Formula  Space group  System  Functional  Remark  Mean atomic volume [A^3/atom]  lab value
TaAuAl  P6₃/mmc, No. 194  -  SevenNet-l3i5 (machine-learned potential)  -  17  -
Cd₃SeTe₂  Imm2, No. 44  -  PET-OMAD-S+D3(BJ) (machine-learned potential)  -  31  -
L12 Ag₃Mg  -  -  EAM (force field)  -  18  volume 17.34 Å³/atom (diffraction)
In₂GaAsSb₂  P3m1, No. 156  -  DFT (PBEsol)  -  30  -
ReMn₂Ga  Fm3̄m, No. 225  -  HSE12  doubtful: the cells may be in different spin or electronic states, so their differences needn't come from the stated change  12  -
Sr2GaTaO6  I4/m  -  DFT (PBEsol)  -  12  volume 12.27 Å³/atom (298 K, diffraction)
Sc₃Ir₂Ga  P4/mmm, No. 123  -  hybrid DFT (HSE06)  -  17  -
BaCaIrAgN  Imma, No. 74  -  hybrid DFT (HSE06)  -  23  -
LaSnSiSb  Pmmm, No. 47  -  PET-OMat-S (machine-learned potential)  -  25  -
moganite (SiO₂)  -  (010) in-plane biaxial strain of +1%  BKS (force field)  doubtful  12  unstrained SiO2 (C2/c): volume 12.67 Å³/atom (298 K, diffraction)
In3P2Sb  P-4m2  -  r²SCAN+SOC  -  29  -
Mg₃Zn₃S₄Se₂  P4mm, No. 99  -  DFT (PBEsol)  -  18  -
Mg4Ag5PdSn2  Cm  -  PET-MAD-S 1.6 (machine-learned potential)  -  18  -
LaAlSe₂  Pmn2₁, No. 31  -  HISS  -  24  -
TiMo₂S₅Se  P3m1, No. 156  -  HSE06+D3(BJ)  -  17  -
GaB₇N₈  P3m1, No. 156  -  DFT (PBEsol)  -  7  -
CaGe₂P₂  C2/m, No. 12  -  r²SCAN+rVV10  -  20  -
CsMgBr₃  P6₃/mmc, No. 194  -  SevenNet-l3i5 (machine-learned potential)  -  35  -
MgTa₃B₈  P6/mmm, No. 191  -  r²SCAN+SOC  -  9  -
Ti₂MoNi  Cmmm, No. 65  -  DFT (r2SCAN)  -  15  -
RhAg  Pm3̄m, No. 221  -  TPSS  -  16  -
MgZr₂Rh  P4mm, No. 99  P = 1.5 GPa  LAK  -  20  -
ordered GeS₁.₅Se₀.₅  Pm, No. 6  -  rVV10  -  21  -
CV2  P-3m1  +2% uniaxial strain along [0001]  DFT (r2SCAN)  -  11  unstrained CV2 (Pbcn): volume 10.99 Å³/atom (diffraction)
Al₇P₄Sb₃  R3m, No. 160  -  HISS  -  24  -
CdS  P3121  -  DFT (PBEsol)  doubtful: the cell's symmetry or starting geometry may have kept it from a lower structure  22  CdS (F-43m): volume 24.81 Å³/atom (diffraction)
β-InSe  P6₃/mmc, No. 194  ε_[112̄0] = -0.5%, uniaxial  PET-OMAD-S+D3(BJ) (machine-learned potential)  -  27  -
GaAl₂As₃  C222₁, No. 20  -  PET-OMat-S (machine-learned potential)  -  24  -
white tin (Sn)  -  (110) in-plane biaxial strain of -2%  hybrid DFT (HSE06)  -  27  unstrained Sn (I41/amd): volume 27.05 Å³/atom (diffraction)
c-BP  -  -  DFT (PBEsol)  -  12  volume 11.77 Å³/atom (diffraction)
Mg₂CdZnS₄  R3m, No. 160  -  DFT (r2SCAN)  -  18  -
SnSb2Te4  R-3m  -1.5% uniaxial strain along [1-100]  DFT-LDA  -  31  unstrained SnSb2Te4 (R-3m): volume 31.94 Å³/atom (diffraction)